Cl₆SnZr [R-3, no. 148], uniaxial strain ε = -0.8% along [0001] by DFT-r2SCAN => calculated lowest direct bandgap 2.604 eV
aluminum nitride [R3m, no. 160], uniaxial strain ε = -0.8% along [0001] by DFT-PBEsol => cell volume per atom 10 Å^3/atom [measured: unstrained AlN (P63mc): volume = 10.43 Å³/atom (diffraction)]